{"formula": "paraelectric SbSI", "sg": "Pnma", "xc": "r²SCAN+D3(BJ)", "cell length a [Å]": 8.641, "b [Å]": 4.080, "c-axis lattice parameter [Å]": 10.25, "observed": "a = 8.52, b = 4.1, c = 10.13 Å (diffraction, on the paper's own axes)"}